formula & space group & case & theory & result & experiment \\
\hline
Li3N (lithium nitride) & P6/mmm, No. 191 & -2.4% biaxial strain parallel to (0001) & PET-OMat-S (machine-learned potential) & volume per atom 10.5 Å3/atom & unstrained Li3N (P6/mmm): volume = 11.36 Å³/atom (diffraction) \\
MgPb3Sn2Te6 & P3m1, No. 156 & - & r2SCAN meta-GGA & B0 44 GPa & - \\